Computed values

formula & space group & system & method & remark & result & expt. \\
\hline
TaZrMo2P4 & Amm2 & - & PBEsol & - & Debye temperature derived from elastic moduli 521.6 K & - \\
La1 Mg2 & Fd$\bar{3}$m, cubic & - & PBEsol & - & crystallographic density D$_{x}$ 3.811 g cm⁻³; mean nearest-neighbour (NN) spacing 3.245 Å; lattice constant a 8.679 Å; mean distance between the lanthanum site and the 16 closest atoms 3.638 Å & density 3.677 g/cm³, a = 8.774 Å (C15) \\
Ag1 Cu4 Pt4 Ti1 & Pmmm, orthorhombic & ε$_{biax}$ = -4.5% in the (100) plane, all other strains zero & r²SCAN & - & mean nearest-neighbour (NN) spacing 2.572 Å; distance from platinum to the closest atom in its first coordination shell 2.554 Å; largest Pt–ligand distance in the first coordination shell 2.822 Å & - \\
F5 Ga1 K1 Rb1 & Pmmm, orthorhombic & - & r2SCAN+D4 & - & average volume per atom 17.5 Å³/atom & - \\
Sb2 Se2 Te1 & R3m, rhombohedral & uniaxial [1$\bar{1}$00] strain of -2.4% & SevenNet-l3i5+D3(BJ) (machine-learned potential) & without LO-TO splitting & highest-frequency Γ mode without LO–TO splitting 194 cm^-1 & - \\
Pt1 S6 Sn1 Ti1 & P3m1, trigonal & - & rVV10 & - & calculated band gap E$_{g}$ 0.20 eV & - \\
Au1 Cu1 Sn1 & I4/mmm, tetragonal & ε$_{biax}$ = +1.5% in the (001) plane, all other strains zero & HSE06 & - & DOS within ~0.2 eV of E$_{F}$ 0.256 states/eV per atom; energy relative to the unstrained structure 5.307 meV per atom; mean biaxial stress (tension positive) 2.930 GPa & - \\
Al2 Mo1 Pt1 & P4/mmm, tetragonal & - & r²SCAN & - & average volume per atom 14.6 Å³/atom & - \\
Ba1 O1 Se1 Zn1 & P3m1, trigonal & - & mTASK & - & electron band mass 0.25 m_e & - \\
F6 Fe1 La1 & Fm$\bar{3}$m, cubic & ε$_{biax}$ = -0.8% in the (110) plane & HSE06 & - & average volume per atom 19.3 Å³/atom & - \\
Mo1 S6 Zr2 & C2/m, monoclinic & - & r2SCAN+rVV10 & - & crystallographic density D$_{x}$ 4.029 g cm⁻³; lattice constant a 13.11 Å; cell length b 3.629 Å; unit cell dimension c 8.460 Å; angle between the a and c axes of the conventional cell 105.4 ° & - \\
KICl2 & R-3m & - & PET-OMat-S (machine-learned potential) & - & average volume per atom 34.9 Å³/atom & KICl2 (P21/c): volume 33.47 Å³/atom (diffraction) \\
P1 Si1 Te2 Zr2 & P$\bar{4}$m2, tetragonal & - & r2SCAN+D3(BJ) & without LO-TO splitting & highest-frequency Γ mode without LO–TO splitting 374 cm^-1 & - \\
ordered Ta$_{0.5}$Nb$_{0.5}$As & Pc, monoclinic & - & mBEEF & doubtful: it includes the strain energy of another functional's geometry & mixing energy relative to NbAs and TaAs in the I41md structure -1.965 meV per atom & - \\
Ag1 Rh2 Zn3 & Cmmm, orthorhombic & - & optB88-vdW & - & DOS within ~0.2 eV of E$_{F}$ 0.164 states/eV per atom & - \\
KBaSb & F-43m & - & PET-MAD-S 1.6 (machine-learned potential) & - & average volume per atom 46.5 Å³/atom & - \\
Sb2 Zr3 & R$\bar{3}$m, rhombohedral & - & HSE06 & - & ΔH$_{f}$ -0.58 eV atom⁻¹ & - \\
1T-palladium diselenide & - & external pressure of 4 GPa & optPBE-vdW & without LO-TO splitting & highest-frequency Γ mode without LO–TO splitting 220 cm^-1 & PdSe2 (orthorhombic puckered pentagonal layered, Pbca) at ambient pressure: highest zone-centre phonon 271.5 cm⁻¹ (300 K, Raman) \\
In1 Mg1 Pt1 & F$\bar{4}$3m, cubic & - & HSE06 & - & DOS within ~0.4 eV of E$_{F}$ 0.374 states/eV per atom; highest Gamma-point phonon wavenumber of the calculated cell 237.8 cm^-1 & - \\
Ta2RhRu & P4/mmm & - & PBEsol & - & lowest optical phonon frequency at Γ (imaginary shown as negative) 65.05 cm^-1 & - \\
lithium aluminum disulfide & R$\bar{3}$m, rhombohedral & - & AFQMC & - & E$_{coh}$ 4.075 eV atom⁻¹ & - \\
NbMo2 & Fd-3m & - & r²SCAN & - & DOS within ~0.2 eV of E$_{F}$ 1.132 states/eV per atom; Drude ħω_p (rms average over x, y and z) 3.786 eV; ρ$_{0λ}$ averaged over transport directions 9.811 10⁻¹⁶ Ω m² & - \\
ordered Ge$_{0.25}$Si$_{0.75}$ & P$\bar{4}$m2, tetragonal & +1.5% shear deformation between [100] and [001] & r²SCAN & - & mean nearest-neighbour (NN) spacing 2.363 Å; distance from germanium to the closest atom in its first coordination shell 2.386 Å; largest Ge–ligand distance in the first coordination shell 2.402 Å & - \\
Pt2AgAu & P2/m & +1% biaxial strain in the (001) plane & PET-MAD-S 1.6 (machine-learned potential) & - & average volume per atom 16.3 Å³/atom & - \\
Ag1 Hf1 O5 P1 & C2/c, monoclinic & - & MACE-MPA-0 (machine-learned potential) & - & ΔH$_{f}$ -2.53 eV atom⁻¹ & - \\
Al1 In1 O3 & R$\bar{3}$, rhombohedral & - & LDA & - & orientationally averaged effective hole mass (harmonic average) 2.113 m_e & - \\
Ca1 N1 Pt1 & P4$_{2}$/mmc, tetragonal & - & r²SCAN & doubtful: two programs disagree under PBEsol & Drude ħω_p (c-axis component) 0.970 eV; (ρλ)_c 326.6 10⁻¹⁶ Ω m² & - \\
manganese metasilicate & R$\bar{3}$, rhombohedral & - & optB88-vdW & doubtful: it includes the strain energy of another functional's geometry & ΔH$_{f}$ -2.34 eV atom⁻¹ & MnSiO3 (rhodonite, P-1): formation enthalpy -1320.9 kJ/mol, or -2.738 eV/atom (298.15 K) \\
Al1 Ga4 In1 P2 Sb4 & Cm, monoclinic & - & HSE06 & - & calculated band gap E$_{g}$ 0.00 eV & - \\
NaNO2 & C2 & - & PBEsol & without LO-TO splitting & highest-frequency Γ mode without LO–TO splitting 1340 cm^-1 & NaNO2 (Imm2): highest zone-centre phonon 1327 cm⁻¹ (powder, Raman) \\
ordered LaAl$_{0.25}$Ga$_{0.75}$ & Cm, monoclinic & - & r²SCAN & doubtful: the cell and its end members may not have kept one structure & mixing energy relative to LaGa and LaAl in the Cmcm structure -1.473 meV per atom & - \\
ordered AlP$_{0.25}$As$_{0.75}$ & Amm2, orthorhombic & - & PBEsol & doubtful & mean electronic dielectric constant ε$_{∞}$ 9.182; orientation-averaged phonon thermal conductivity at room temperature 45.62 W m⁻¹ K⁻¹; orientation-averaged phonon thermal conductivity at room temperature for isotopically pure material 45.62 W m⁻¹ K⁻¹; n$_{avg}$ (long-wavelength limit, mean over directions) 3.030 & - \\